Computed values

Compound; Space group; Case; experiment; Theory; Remark; Result
CoZr4As; P4/mcc; -; -; PBE; -; E_f -0.6 eV atom⁻¹
CdZnCa4Li2; R-3m; -; -; PBEsol; -; "lattice constant a 5.331 Å; lattice constant c 26.15 Å; theoretical density 2.724 g/cc; mean distance to the closest neighbouring atom 3.226 Å; shortest Ca–X distance (X in the first shell) 3.196 Å; maximum first-shell Ca–neighbour separation r_max 3.768 Å"
Sc3TiN4; Pm-3m; -; -; SevenNet-0 (machine-learned potential); -; E_f -1.9 eV atom⁻¹
GaInSSe; P-6m2; -2% biaxial strain parallel to (0001); -; PBE+D3(BJ); -; volume per atom 24 A^3/atom
4H-SnS2; P63mc; -; -; PBE+D3(BJ); -; volume per atom 23 A^3/atom
NaCl-type yttrium antimonide; -; -; formation enthalpy = -53 kcal/mol (NaCl type); PBEsol; -; E_f -1.2 eV atom⁻¹
PbGe2S3; P-3m1; -; -; PBE; -; "theoretical density 5.576 g/cc; mean distance to the closest neighbouring atom 2.779 Å; lattice constant a 3.964 Å; lattice constant c 9.818 Å; S-site bond length averaged over the 6 nearest neighbours 2.817 Å"
SnGaNi6; P-6m2; -; -; LDA; -; E_f -0.3 eV atom⁻¹
Al2GaIn2Sb5; R3m; -; -; PBE; doubtful; "second-order elastic constant C44 21.52 GPa; ν (Hill average) 0.279; HV (empirical estimate) 3.331 GPa; polycrystalline longitudinal sound velocity 3.836 km/s; transverse elastic wave velocity in the polycrystal 2.123 km/s; Debye temperature ΘD from the average sound velocity 220.3 K"
GaAuH2O4; Pm; -; -; PBE; -; "theoretical density 7.357 g/cc; mean distance to the closest neighbouring atom 1.395 Å; lattice constant a 4.519 Å; cell parameter along the b axis 3.297 Å; lattice constant c 5.048 Å; ∠(a, c) of the conventional cell 93.15 °"
NiPdCo2Fe2; P4/mmm; -; -; TPSS; doubtful: it includes the strain energy of another functional's geometry; E_f 0.0 eV atom⁻¹
Ag4Pd3Pt2Fe3; P2/m; -; -; PBEsol; not the ground state; "density of electronic states g(E) within roughly 0.4 eV on either side of the Fermi level 0.873 states/eV per atom; spin polarization near EF -65.44 %; highest spin magnetic moment among all atomic sites 3.206 μ_B"
B2 RuAl; Pm-3m; -; bulk modulus = 208 GPa; r2SCAN+rVV10; -; bulk modulus B 229 GPa
CaHBO3; P2_1/c; +1% biaxial strain parallel to (001); unstrained CaHBO3 (P21/c): volume = 10.61 Å³/atom (diffraction); PBE; -; volume per atom 11 A^3/atom
TaSbS5; I4mm; -; -; SevenNet-l3i5 (machine-learned potential); -; lowest zone-center optical phonon frequency (negative if imaginary) -75.61 cm-1
TiHfCd2O6; I4/m; -; -; SevenNet-0 (machine-learned potential); without LO-TO splitting; highest-frequency Γ mode without LO–TO splitting 805 cm-1
TiZr6GeO16; C2; -; -; SevenNet-l3i5+D3(BJ) (machine-learned potential); -; E_f -3.1 eV atom⁻¹
Mo2NbCN2; P-6m2; +1% biaxial strain parallel to (11-20), zero out-of-plane strain; -; LDA; -; density of electronic states g(E) within roughly 0.2 eV on either side of the Fermi level 0.298 states/eV per atom
ZnCoO2; R-3m; C2/m starting geometry; -; rigid-ion Morse (force field); -; total energy with respect to the P3m1 structure -66.45 meV/atom
ZnGeTi2O6; R3; -3% biaxial strain parallel to (0001); -; r²SCAN; doubtful; E(ε) − E(0) 13.59 meV/atom
La2PbHfO6; R-3; +3% biaxial strain in the (0001) plane; -; HSE03; -; theoretical lowest direct bandgap 3.340 eV
MoTi3Si4; Pmmm; -; -; r²SCAN; -; E_f -0.4 eV atom⁻¹
NbSeTe; P-6m2; P-6m2-type order, 5% pairs of dissimilar atoms; -; LDA; -; theoretical band-gap energy 0.0 eV
alpha-silicon nitride; -; +1.5% biaxial strain parallel to (0001); Si3N4 (amorphous): electron mass = 0.5 m_e (film, approximate value); PBE; -; me* 0.74 mₑ